DFT results

1. wurtzite GaAs in P6₃mc, hexagonal: HSE06 computed energy band gap 1.3 eV [lab value: GaAs (phase not stated): band gap 1.43 eV (low-temperature grown)]
2. Ba₂HgB₂O₆ in R3̄m, rhombohedral, pressurized to 4 GPa: HSE06@PBE computed energy band gap 3.4 eV
3. GaAlAsSb in R3m, rhombohedral: PBEsol computed energy band gap 0.0 eV
4. Sr2SeCl2 in Ibam, on the lattice of Sr2SCl2: HSE06@PBE computed energy band gap 3.5 eV
5. Al₂SeS in R3m, rhombohedral: GW (G0W0@PBE) computed energy band gap 2.2 eV
6. Al₄PAs₃ in Pmm2, orthorhombic, +1% isotropic strain within the (001) plane: GW (G0W0@PBE) computed energy band gap 1.9 eV
7. BiP in F4̄3m, cubic: PBEsol computed energy band gap 0.0 eV
8. W₃Mo in C2/m, monoclinic, Immm atomic arrangement: PW91 computed energy band gap 0.0 eV
9. PbZnSSe in P-6m2, on the lattice of SnZnSSe: LDA computed energy band gap 0.8 eV
10. Sn3SSe5 in P3m1: rev-vdW-DF2 computed energy band gap 0.4 eV [lab value: Sn3SSe5 (alloy, P-3m1): optical gap 1.41 eV (300 K, piezoreflectance)]
11. RuCo₄Si₁₀ in C2/m, monoclinic, pressurized to 8 GPa: WC computed energy band gap 0.0 eV
12. VReTe₄ in P6̄m2, hexagonal, pressurized to 3 GPa: HSEsol computed energy band gap 0.0 eV